Calculated properties

compound & symmetry & case & method & remark & result & lab value \\
\hline
NbTa₂AsP₂ & Amm2, orthorhombic & (0 1 0) facet, 14.9 Å film & r2SCAN & - & work function 4.27 eV & - \\
ZnKP & - & (112̄0)-oriented film, about 10 Å thick (on the ordered crystal's own axes), with Rb for the outermost K & HISS & - & electron affinity (EA) 1.93 eV & - \\
K2Pb2AsSb & P3m1 & (11-20) surface, 8.8 Å film & HSE06 & - & calculated E_g (direct) 0.877 eV & - \\
PdSrP & I4₁md, tetragonal & (1 0 0) facet, 10.5 Å film & BLYP & - & calculated band gap 0.00 eV & - \\
HfSeTe & Cm, monoclinic & I on the Te site (I_Te) (site 4 of 5), 1 in 10 & r²SCAN+rVV10 & - & mean density of states in a window of roughly ±0.4 eV centred on E_F 0.249 states/eV per atom & - \\
Al₆Cu₂CoRh & P3m1, trigonal & (112̄0) facet, 8.1 Å film & PBEsol & - & E_surf 1.66 J/m2 & - \\
PtHfSr₂O₆ & C2/m, monoclinic & - & rMS-RPBEl & - & calculated largest E_g near the Fermi energy 2.042 eV; calculated energy gap between occupied and unoccupied states 2.042 eV & - \\
GaSF & Pnnm & sheet, 4 layers & rVV10 & - & electron affinity (EA) 5.54 eV & - \\
FeB₄ & Pnnm, orthorhombic & - & HSE06 & - & calculated band gap 0.00 eV & band gap 0 eV (a metal, no gap) \\
AgZrHf & P4/nmm, tetragonal & (1 0 0) facet, 4.6 Å film & HSE12 & - & mean density of states in a window of roughly ±0.2 eV centred on E_F 0.768 states/eV per atom & - \\
ScClI₂ & C2/m, monoclinic & 2D sheet, 1 layer & BEEF-vdW & - & ionisation energy 6.63 eV & - \\
AlCuNi & I4mm, tetragonal & (1 1 0) facet, 8.2 Å film & r2SCAN & - & work function 4.90 eV & - \\
RuVTi & I4mm, tetragonal & W on the Ti site (W_Ti), 1 in 9 & TM & doubtful: it includes the strain energy of another functional's geometry & substitution energy 0.76 eV & - \\
aragonite CaCO₃ & Pnma, orthorhombic & (0 0 1) facet, 15.9 Å film & PET-OMat-S (machine-learned potential) & - & E_surf 0.59 J/m2 & CaCO3 (R-3c): surface energy 0.23 J/m² (single crystal, solid-vapour) \\
pseudobrookite Ti₂MgO₅ & - & Ir on the Mg site (Ir_Mg), 1 in 6 & PBEsol & - & unit cell dimension a 3.770 Å; b 9.635 Å; cell length c 9.995 Å; doped-site bond distance d_avg, averaged over the 6 nearest neighbours 2.042 Å; relative change in volume per atom 0.445 % & - \\
CsKCd2Sb2 & P-3m1 & neutral Sb vacancy, 24-atom cell & r2SCAN & doubtful & net magnetic moment of the simulation cell (spin only) 0.455 Bohr magnetons; largest local spin magnetic moment μ_spin 0.034 Bohr magnetons & - \\